We ran Stillinger-Weber (force field) on Hg6S5Te in P3m1, No. 156 (remark: without LO-TO splitting) and found that its maximum zone-center phonon frequency (no LO-TO splitting) is 345 cm-1.

When LiSbSe2 in R-3m, No. 166 is calculated with WC (remark: without LO-TO splitting), the maximum zone-center phonon frequency (no LO-TO splitting) is 270 cm-1.

We ran SevenNet-l3i5 (machine-learned potential) on TaW6 in Fmmm, No. 69 (remark: without LO-TO splitting) and found that its maximum zone-center phonon frequency (no LO-TO splitting) is 191 cm-1.

When Mg3SeTe2 in Imm2, No. 44 is calculated with MACE-MPA-0 (machine-learned potential) (remark: without LO-TO splitting), the maximum zone-center phonon frequency (no LO-TO splitting) is 254 cm-1.

We ran GGA-PBE on double perovskite barium yttrium niobate (using the Ba2ScNbO6 cell parameters) (remark: without LO-TO splitting) and found that its maximum zone-center phonon frequency (no LO-TO splitting) is 853 cm-1. When unstrained Ba2YNbO6 (Fm-3m) is measured, the highest zone-centre phonon is 806 cm⁻¹ (powder, Raman).

When zirconium orthogermanate in P-4m2, No. 115 is calculated with PW91 (remark: without LO-TO splitting), the maximum zone-center phonon frequency (no LO-TO splitting) is 681 cm-1. Experiment gives ZrGeO4 (I41/a) a highest zone-centre phonon of 802 cm⁻¹ (powder, Raman spectroscopy).

We ran RPBE on LaAl4 in I4/mmm, No. 139 (remark: without LO-TO splitting) and found that its maximum zone-center phonon frequency (no LO-TO splitting) is 367 cm-1.

When LiAuPbN2 in P-4m2, No. 115 is calculated with GGA-PBEsol (remark: without LO-TO splitting), the maximum zone-center phonon frequency (no LO-TO splitting) is 463 cm-1.

When half-Heusler ScPdSb is calculated with GGA-PBEsol (remark: without LO-TO splitting), the maximum zone-center phonon frequency (no LO-TO splitting) is 219 cm-1.

We ran MACE-MPA-0+D3(BJ) (machine-learned potential) on InScO3 in P63/mmc, No. 194 (remark: without LO-TO splitting) and found that its maximum zone-center phonon frequency (no LO-TO splitting) is 588 cm-1.

When LaScO3 in P3m1 is calculated with MACE-MPA-0 (machine-learned potential) (remark: without LO-TO splitting), the maximum zone-center phonon frequency (no LO-TO splitting) is 560 cm-1.

When HfTi4C2N3 in R3m, No. 160 is calculated with PET-OMat-S (machine-learned potential) (remark: without LO-TO splitting), the maximum zone-center phonon frequency (no LO-TO splitting) is 672 cm-1.